With PBEsol, we obtain for wurtzite GaN with Ca on 4.17% of the cation sites and Zr on 4.17% of the cation sites (stress-free, one quasi-random Ga44Ca2Zr2N48 cell) (remark: not checked against measurements) a lattice constant a of 3.225 Å and a lattice constant c of 5.213 Å.

In experiments on Hf2Au (I4/mmm), a = 3.231, c = 11.606 Å (X-ray powder diffraction). Calculations on Hf2Au in I4/mmm, No. 139 with RPBE yield a lattice constant a of 3.274 Å and a lattice constant c of 11.838 Å.

Calculations on orthorhombic Pca2₁ HfO2 ((011) film, equibiaxial strain +1% (tensile positive)) with r²SCAN+rVV10 (remark: not checked against measurements) yield a lattice constant a of 5.283 Å, a lattice constant b of 5.020 Å and a lattice constant c of 5.052 Å.

Calculations on La/Al co-doped SrTiO3 perovskite (1 La replacing Sr and 1 Al replacing Ti per 4 f.u.) (lowest arrangement found, (001) film clamped to the lattice of LaNiO3, space group P2, pseudocubic axes a ≤ b) with PBEsol (remark: not checked against measurements; for one orientation of the dopants) yield a lattice constant a of 3.796 Å, a lattice constant b of 3.796 Å, a lattice constant c of 3.928 Å, a volume per formula unit of 56.58 Å³ and a mean bond angle at the anions that join octahedra of 170.2 degrees.